Computed values

Within SevenNet-l3i5+D3(BJ) (machine-learned potential), Na2TaBiO6 (sodium tantalum bismuth oxide) (space group No. 146) (remark: without LO-TO splitting) is found to have a highest zone-center phonon frequency of 808 cm⁻¹.
the Y-Ti-Mo-Ir compound YTiMoIr2 (space group No. 119) was studied in PET-OMat-S (machine-learned potential) (remark: without LO-TO splitting), where its highest zone-center phonon frequency equals 280 cm⁻¹.
In the lab, unstrained Cu2ZnSnS4 (I-4) shows a highest zone-centre phonon of 352 cm⁻¹ (single crystal, polarised Raman scattering). Within HSE12s, Cu2ZnSnS4 (space group I-4) (+3% uniaxial strain along [001]) (remark: without LO-TO splitting) is found to have a highest zone-center phonon frequency of 359 cm⁻¹.
Au5Ge (space group C2/m) was studied in r2SCAN meta-GGA (remark: without LO-TO splitting), where its highest zone-center phonon frequency equals 126 cm⁻¹.